| formula | space group | system | method | volume [Å³ per atom] | lab value |
|---|---|---|---|---|---|
| ZrHfZn | I4mm, #107 | - | r2SCAN+SOC | 19.9 | - |
| ordered RuGa$_{0.5}$Al$_{0.5}$ | P4/mmm, #123 | - | PET-OMAD-S (machine-learned potential) | 13.2 | - |
| Ag$_2$PtF$_6$ | R$\bar{3}$, #148 | - | PBEsol | 14.5 | - |
| SrCa$_2$LaNi | P4/mmm, #123 | - | MS1 | 36.9 | - |
| MgSnPAs | I2$_1$2$_1$2$_1$, #24 | - | r2SCAN | 26.2 | - |
| CdPbSSe | P3m1, #156 | - | HISS | 31.2 | - |
| Al3P2As | Cm | - | PBEsol | 21.2 | - |
| PtNiCu$_2$ | P4/mmm, #123 | - | r2SCAN | 12.2 | - |
| ordered Mg$_{0.5}$Zn$_{0.5}$O | C2/m, #12 | - | r2SCAN | 9.5 | - |
| Zr$_4$V$_3$CrGe$_4$ | C2/m, #12 | pressurized to 5 GPa | r2SCAN+rVV10 | 16.1 | - |
| ScGaAl$_2$N$_4$ | P3m1, #156 | -1% [0001] uniaxial strain | PBEsol | 11.5 | - |
| SrNi2B2N | I4/mmm | - | TM | 11.1 | - |
| MgZnHg$_2$S$_4$ | Cm, #8 | - | HISS | 23.2 | - |
| LaAgCdSb$_2$ | P3m1, #156 | pressurized to 4 GPa | PET-OMat-S+D3(BJ) (machine-learned potential) | 26.1 | - |
| SrCuAg | P$\bar{6}$m2, #187 | - | LDA | 22.2 | - |
| Sn5S2Se2Te | R3m | - | PBEsol | 26.1 | - |
| HgCN$_2$ | P2$_1$/c, #14 | +3% (010) biaxial strain | r2SCAN+rVV10 | 15.6 | unstrained HgCN2 (P21/c): volume = 15.25 Å³/atom (diffraction) |
| ordered Sn$_{0.5}$Ge$_{1.5}$O$_3$ | R3, #146 | pressurized to 1 GPa | rVV10 | 14.3 | - |
| Al$_2$In$_2$P$_2$AsSb | P1, #1 | - | AM05 | 25.5 | - |
| SrO | P6$_3$/mmc, #194 | input structure in space group P63/mmc | PET-OMAD-S (machine-learned potential) | 19.8 | SrO (Fm-3m): volume = 17.18 Å³/atom (diffraction) |
| Cu$_2$CdGeSe$_3$S | P1, #1 | - | PBEsol | 21.8 | - |
| ordered Sn$_{0.25}$Ge$_{0.75}$O | P1, #1 | - | r2SCAN+rVV10 | 16.4 | - |
| Cs$_2$AgCl$_7$ | I4/mmm, #139 | +0.8% [001] uniaxial strain | BEEF-vdW | 34.5 | - |
| Si3GeO8 | P1 | - | MACE-MPA-0+D3(BJ) (machine-learned potential) | 16.2 | - |